DFT results

r2SCAN50 run on Ag2Zn2AlGaTe6 (P1) finished: mean atomic volume = 29.6 A^3/atom
DFT (PBEsol) run on In3AsS2 (Immm) finished: mean atomic volume = 21.9 A^3/atom
optPBE-vdW run on PtSSe (C2/m) finished: mean atomic volume = 22.6 A^3/atom
DFT (PBEsol) run on inverse perovskite Ti3InC finished: mean atomic volume = 14.8 A^3/atom
GAM run on KRhF6 (R-3) finished: mean atomic volume = 15.4 A^3/atom
HSE03 run on Fe3GaSi2 (P6/mmm), (0001) biaxial strain, ε = -0.8% finished: mean atomic volume = 13.9 A^3/atom
BEEF-vdW run on HfZrTi2Ta4Ge4 (Amm2) finished: mean atomic volume = 18.1 A^3/atom
DFT-LDA run on CdHgSe2 (R3m) finished: mean atomic volume = 27.8 A^3/atom
DFT (PBEsol) run on CaRh2GaSi (I4mm), at p = 5 GPa finished: mean atomic volume = 16.4 A^3/atom
r2SCAN meta-GGA run on wurtzite magnesium telluride finished: mean atomic volume = 33.7 A^3/atom; vs experimental value: volume 33.00 Å³/atom (diffraction)
BEEF-vdW run on NbWSe4 (P2/m) finished: mean atomic volume = 23.0 A^3/atom
PET-OMat-S (machine-learned potential) run on Sr2MnCdO2Se2 (Cm) finished: mean atomic volume = 23.2 A^3/atom
HSEsol run on Ni5ZnSe (P4/mmm) finished: mean atomic volume = 11.6 A^3/atom
DFT (PBEsol) run on K2NaTiOF5 (I4mm) finished: mean atomic volume = 14.4 A^3/atom
DFT (PBEsol) run on Ti2Ga (P-62m) finished: mean atomic volume = 16.0 A^3/atom; vs experimental value: Ti2Ga (P63/mmc): volume 16.15 Å³/atom (diffraction)
r2SCAN meta-GGA run on K2MnI5Br (I4mm) finished: mean atomic volume = 38.0 A^3/atom
DFT (PBEsol) run on RaSrBr4 (R-3m) finished: mean atomic volume = 35.8 A^3/atom
HSE06 hybrid DFT run on CdZnHg2STe3 (Amm2), (001) biaxial strain, ε = -1.6% finished: mean atomic volume = 30.8 A^3/atom
r2SCAN meta-GGA run on Na2PbI4 (Cmmm), (001) biaxial strain, ε = +2.4% finished: mean atomic volume = 40.5 A^3/atom
DFT-LDA run on zinc monoselenide (ZnSe) (P63/mmc) finished: mean atomic volume = 17.8 A^3/atom; vs experimental value: ZnSe (F-43m): volume 22.55 Å³/atom (diffraction)
PET-OMAD-S (machine-learned potential) run on Cu2ZnZrSe4 (I-4) finished: mean atomic volume = 22.5 A^3/atom
r2SCAN meta-GGA run on In3Ga3As2Sb4 (Pmm2) finished: mean atomic volume = 29.8 A^3/atom
DFT (PBEsol) run on Ti3Mo2Pd (P4/mmm) finished: mean atomic volume = 15.3 A^3/atom
r2SCAN+rVV10 run on CsCl-type IrAl, (110) biaxial strain, ε = +0.75% finished: mean atomic volume = 13.5 A^3/atom
SCAN+rVV10 run on CoC2N2S2 (C2/m) finished: mean atomic volume = 16.0 A^3/atom; vs experimental value: volume 16.72 Å³/atom (300 K, diffraction)
DFT (PBEsol) run on VMoP2 (Pmc21), 2/2 superlattice finished: mean atomic volume = 13.5 A^3/atom
r2SCAN meta-GGA run on RbCsZn2As2 (P-3m1) finished: mean atomic volume = 29.6 A^3/atom
PET-OMat-S (machine-learned potential) run on tribarium tungstate (Ba3WO6) (R-3) finished: mean atomic volume = 19.3 A^3/atom
HSE06 hybrid DFT run on MgZrZn (P4/nmm) finished: mean atomic volume = 19.8 A^3/atom
vdW-DF2 run on SrZrAu2 (P4/mmm) finished: mean atomic volume = 25.6 A^3/atom
PET-MAD-S 1.6+D3(BJ) (machine-learned potential) run on Rb2PdClF2Br (Amm2) finished: mean atomic volume = 24.5 A^3/atom
AM05 run on WCo2Ni (P4/mmm) finished: mean atomic volume = 11.2 A^3/atom